## YSc3Al3N7 in R3m, +3.6% biaxial strain in the (0001) plane
GGA-PBE results
calculated electronic band gap: 0.37 eV

## GaNbC2 (gallium niobium carbide) in P6_3mc, (11-20) in-plane biaxial strain of +3%
HSE06@PBE results
calculated electronic band gap: 1.01 eV

## Ba4ICl7 in Pm
HSE06@PBE results
calculated electronic band gap: 5.19 eV

## Ga3InSe3S in P3m1, (0001) in-plane biaxial strain of -1%
HSE06@PBE results
calculated electronic band gap: 1.65 eV

## WMoTe4 in P-6m2, -1.5% biaxial strain in the (0001) plane
rev-vdW-DF2 results
calculated electronic band gap: 0.67 eV

## ordered W0.5Mo0.5S2 in P-6m2, -1% strain applied along the [11-20] axis
r²SCAN results
calculated electronic band gap: 0.93 eV
measured: unstrained W0.5Mo0.5S2 (alloy, P63/mmc): band gap = 1.4 eV (photoluminescence at ambient conditions)

## zinc telluride (ZnTe), (001) in-plane biaxial strain of +1.5%
HSE06 results
calculated electronic band gap: 1.83 eV
measured: unstrained ZnTe (cubic, F-43m): band gap = 2.26 eV (300 K)

## Al4TeSeS2 in P3m1, at 1.5 GPa
HSE06@PBE results
calculated electronic band gap: 1.03 eV

## Ti2N2O in Cmc2_1, +1% strain applied along the [100] axis
GGA-PBE results
calculated electronic band gap: 2.14 eV

## FeB-type YPt in Pnma, +2.4% uniaxial strain along [001], other dimensions held
GGA-PBEsol results
calculated electronic band gap: 0.00 eV

## hafnium disulfide (HfS2) in P-3m1, same cell size and shape as PtS2
HSEsol results
calculated electronic band gap: 0.00 eV
measured: unstrained HfS2 (C6): band gap = 1.96 eV (indirect)

## Ag6GaSb (silver gallium antimonide) in Pmm2
LDA results
calculated electronic band gap: 0.00 eV

## indium monosulfide (InS) in P-6m2, same cell size and shape as InSe
revPBE+D3 results
calculated electronic band gap: 0.48 eV
measured: unstrained InS (orthorhombic, Pnnm): band gap = 2.07 eV (4.2 K)

## TaVO5 (tantalum vanadium oxide) in Pmn2_1
HSE06 results
calculated electronic band gap: 3.11 eV

## γ-germanium nitride in Fd-3m
GGA-PBEsol results
calculated electronic band gap: 2.14 eV

## VPtSe4 (vanadium platinum selenide) in P2/m
WC results
calculated electronic band gap: 0.00 eV